r²SCAN predicts that NiCuAl [Cmcm] has a volume of 11.7 Å^3/atom.

HSE predicts that LiMg6CrO8 [P4/mmm] has a volume of 9.1 Å^3/atom.

r²SCAN predicts that Ba2YMn3O8 [P4/mmm] has a volume of 12.6 Å^3/atom.

r²SCAN predicts that ZrTaCo4 [F-43m] has a volume of 13.4 Å^3/atom.

r²SCAN+rVV10 gives K2RuONBr5 [Pnma] a volume of 26.4 Å^3/atom.

r²SCAN+rVV10 predicts that Ge8Te7Se [R3m] has a volume of 26.8 Å^3/atom.

r²SCAN+rVV10 gives In4SnSe4 [Pa-3] a volume of 28.9 Å^3/atom.

r²SCAN+rVV10 gives CuBi [Pmma] a volume of 21.7 Å^3/atom.

r²SCAN predicts that Ta44MnB90 [C2/m] has a volume of 9.1 Å^3/atom.

r²SCAN gives Os5Pt [C2/m] a volume of 14.2 Å^3/atom.

r²SCAN gives FeB-type lanthanum monosilicide a volume of 25.9 Å^3/atom. In experiments on it, the volume is 25.16 Å³/atom (diffraction).

r²SCAN+rVV10 gives TbAs3Se6 [P21/m] a volume of 24.9 Å^3/atom.